* Cu2InGaSe4 (I-4): RPBE+D3 (remark: doubtful: so small a gap may close between the k-points) computed energy band gap 0.05 eV
* YScAlN<sub>3</sub> (Cm, #8), [010] axis strained uniaxially by +2%: r²SCAN computed energy band gap 0.79 eV
* NbW<sub>7</sub> (P2/m, #10): optB88-vdW computed energy band gap 0.00 eV
* Si<sub>2</sub>VMo<sub>2</sub>N<sub>5</sub> (R3m, #160): HSE06 computed energy band gap 0.00 eV
* InGa<sub>2</sub>P<sub>3</sub> (I-4m2, #119), (110) biaxial strain, ε = +2.25%: HSE06@PBE computed energy band gap 1.76 eV
* SrCeO<sub>3</sub> (P3m1, #156), (0001) biaxial strain, ε = -3%: PW91 computed energy band gap 2.01 eV
* WV<sub>3</sub>Se<sub>2</sub>Te<sub>6</sub> (P3m1, #156): rev-vdW-DF2 computed energy band gap 0.00 eV
* NaCu<sub>3</sub>O<sub>2</sub> (R-3m, #166), at 2.5 GPa: GW (G₀W₀@PBE) computed energy band gap 2.54 eV
* PbBi<sub>2</sub>SnO<sub>6</sub> (R32, #155), at 6 GPa: PBE computed energy band gap 0.78 eV
* MnMoGe<sub>2</sub> (P2<sub>1</sub>, #4), (001) biaxial strain, ε = +2%: WC computed energy band gap 0.00 eV
* alpha-CsSnI<sub>3</sub>, [001] axis strained uniaxially by +2%: mBJ computed energy band gap 0.71 eV
* Ti<sub>8</sub>CN<sub>3</sub> (C222, #21), (001) biaxial strain, ε = +1%: PBE computed energy band gap 0.00 eV
* Hf<sub>2</sub>SSe<sub>3</sub> (P-3m1, #164), P-3m1 ordering, 12% unlike pairs: HSE06@PBE computed energy band gap 1.02 eV [experiment: Hf2SSe3 (alloy, P-3m1): band gap 1.35 eV (300 K, optical absorption edge)]
* cubic InN: HSE03 computed energy band gap 0.34 eV [experiment: band gap 0.61 eV (zincblende, direct)]
* Mo<sub>3</sub>CrN<sub>4</sub> (C2/m, #12): HSE06 computed energy band gap 0.00 eV
* HfTi3N4 (P4/mmm), -1% biaxial strain in the (001) plane: PBE computed energy band gap 0.00 eV
* SnSi<sub>2</sub>O<sub>6</sub> (C2, #5), under biaxial strain of +2.4% in the (100) plane, other dimensions fixed: HSE06@PBE computed energy band gap 5.20 eV
* LiAgF<sub>2</sub> (R-3m, #166): PBE0@PBE computed energy band gap 3.97 eV
* Sr<sub>2</sub>Br<sub>3</sub>I (P-6m2, #187), (10-10) biaxial strain, ε = +2.25%: HSE06@PBE computed energy band gap 3.96 eV
* PbZnTe<sub>2</sub> (R3m, #160): HSE06@PBE computed energy band gap 0.74 eV
* ZrNbCrN<sub>3</sub> (Imm2, #44), lattice parameters set to TaNbCrN<sub>3</sub> values: PBEsol computed energy band gap 0.00 eV
* Sn<sub>2</sub>Ge<sub>5</sub>Pb (R3m, #160): r2SCAN+rVV10 computed energy band gap 0.00 eV
* NaCl-type LaAs: PBE+SOC computed energy band gap 0.00 eV
* PdSeS (P2<sub>1</sub>/c, #14), (001) biaxial strain, ε = -0.5%: rev-vdW-DF2 computed energy band gap 0.00 eV [experiment: unstrained PdSeS (alloy, Pbca): band gap 0.65 eV]